DFT results

- Al2TiGe (space group P4_2/mmc): r2SCAN meta-GGA volume 15 Å³ per atom
- Nb3AgY11IO28 (space group P2): HSE06 hybrid DFT volume 13 Å³ per atom
- Al13MgNaTe20 (space group P1): r2SCAN+rVV10 volume 32 Å³ per atom
- monoclinic NiYO3: r2SCAN+U volume 11 Å³ per atom
- Mg8EuSr7O16 (space group Pm): r2SCAN0 volume 13 Å³ per atom
- Ca4Ba3H12BrCl (space group P-6): r2SCAN meta-GGA volume 16 Å³ per atom
- Zn11Mg3O14 (space group R3): r2SCAN+rVV10 volume 10 Å³ per atom
- Rb2NO2Br (space group Amm2): HSE06+D3 volume 23 Å³ per atom
- In6Pd4IrLi5 (space group F-43m): r2SCAN+rVV10 volume 16 Å³ per atom
- Nb2Ta7KC9 (space group P4/mmm): r2SCAN meta-GGA volume 13 Å³ per atom
- Bi2PbO4 (space group P2): optB86b-vdW volume 18 Å³ per atom
- ZnNiC4N4 (space group P4_2/mcm): r2SCAN meta-GGA volume 18 Å³ per atom
- Hg2Ag2Zr15Sb (space group R-3m): r2SCAN+rVV10 volume 21 Å³ per atom
- BeF2 (space group C2/m): r2SCAN+rVV10 volume 17 Å³ per atom [measured: BeF2 (P6222): volume 12.43 Å³/atom (diffraction)]
- K2SrTeI2 (space group Ibam): r2SCAN meta-GGA volume 42 Å³ per atom
- CoTiPo (space group F-43m): r2SCAN meta-GGA volume 19 Å³ per atom
- La2O5C (space group C2/c): SCAN volume 14 Å³ per atom
- MnN (space group P4/mmm): r2SCAN meta-GGA volume 10 Å³ per atom
- Th3Ge5 (space group P-62m): r2SCAN meta-GGA volume 23 Å³ per atom
- La2SiC (space group I-42d): r2SCAN meta-GGA volume 24 Å³ per atom
- BeK2H4 (space group Pnma): r2SCAN meta-GGA volume 14 Å³ per atom
- CaLa4ThO14N2 (space group P-1): r2SCAN meta-GGA volume 16 Å³ per atom
- SnGdLi (space group P6_3mc): r2SCAN meta-GGA volume 24 Å³ per atom
- BiPdTa6Se (space group P4mm): rev-vdW-DF2 volume 19 Å³ per atom